Computed values

When Ba2Zn2O2SeTe in P3m1 is calculated with GGA-PBEsol, the calculated lowest direct bandgap is 0.994 eV. When Rb2SrPb2Se4 in C2/m is calculated with r2SCAN+rVV10, the calculated lowest direct bandgap is 1.339 eV. We ran optB88-vdW on rhombohedral Pb4Hg3S6Se in R3m, rhombohedral (at 1 GPa) and found that its calculated lowest direct bandgap is 0.505 eV. We ran HSE on NaLiRaSnSe4 in I-4 (+1.2% uniaxial strain along [001]) and found that its calculated lowest direct bandgap is 2.985 eV. When monoclinic LuBiO4 in C2/c, monoclinic (on the lattice of ScBiO4) is calculated with r²SCAN, the calculated lowest direct bandgap is 1.183 eV. We ran HSE on orthorhombic BaCaMgTe3 in Cmcm, orthorhombic (+3% biaxial strain in the (100) plane, other dimensions held) and found that its calculated lowest direct bandgap is 2.473 eV. We ran GGA-PBEsol on Ra2YBiO6 in C2/m and found that its calculated lowest direct bandgap is 2.077 eV. We ran HSE on RbLaO2 in R3m (on the lattice of CsLaO2) and found that its calculated lowest direct bandgap is 4.635 eV. When monoclinic Na2Al2STeSe2 in C2, monoclinic is calculated with DD-r2SCANH, the calculated lowest direct bandgap is 4.557 eV. We ran r²SCAN on rhombohedral Al2PAs in R3m, rhombohedral (+0.75% biaxial strain in the (0001) plane) and found that its calculated lowest direct bandgap is 2.631 eV. We ran HSE on ZnTe in F-43m (+2.25% shear strain between [110] and [001]) and found that its calculated lowest direct bandgap is 2.155 eV. Experiment gives unstrained ZnTe (F-43m) a band gap of 2.39 eV (2 K). When tetragonal Ba2InO3F in P4/nmm, tetragonal (-2% biaxial strain in the (001) plane) is calculated with v2-sregTM, the calculated lowest direct bandgap is 3.305 eV. We ran GW (G0W0 from r2SCAN) on trigonal Zn8SeTe7 in P3m1, trigonal (-2% biaxial strain in the (10-10) plane) and found that its calculated lowest direct bandgap is 1.807 eV. We ran GGA-PBEsol on cubic LiCuSe in F-43m, cubic (on the lattice of LiCuS) and found that its calculated lowest direct bandgap is 0.977 eV. We ran HSE on trigonal Cd2Zn2SeTe3 in P3m1, trigonal and found that its calculated lowest direct bandgap is 1.049 eV. When orthorhombic BeZn2S3 in Imm2, orthorhombic is calculated with AM05, the calculated lowest direct bandgap is 2.902 eV. When hexagonal KSrSb in P63/mmc, hexagonal is calculated with HSE, the calculated lowest direct bandgap is 1.054 eV. When rhombohedral LiScTe2 in R-3m, rhombohedral is calculated with HSE, the calculated lowest direct bandgap is 2.085 eV and the orientationally averaged effective hole mass (harmonic average) is 0.298 m₀. When rhombohedral In3AlN4 in R3m, rhombohedral is calculated with HSE, the calculated lowest direct bandgap is 1.127 eV. When triclinic InBrCl2 in P1, triclinic is calculated with LDA (VWN), the calculated lowest direct bandgap is 2.935 eV. We ran GW (G0W0 from PBE) on half-Heusler TiPtGe in F-43m, cubic (-3% biaxial strain in the (110) plane) and found that its calculated lowest direct bandgap is 1.978 eV. We ran HSE on tetragonal Mg5SeTe4 in I-4m2, tetragonal (-3% biaxial strain in the (001) plane) and found that its calculated lowest direct bandgap is 3.017 eV. We ran mBJ on Cd2HgZnSe3S in Pmm2 (-1.2% biaxial strain in the (001) plane) and found that its calculated lowest direct bandgap is 1.407 eV. When triclinic Te2O2I7F in P1, triclinic is calculated with HSE, the calculated lowest direct bandgap is 2.013 eV.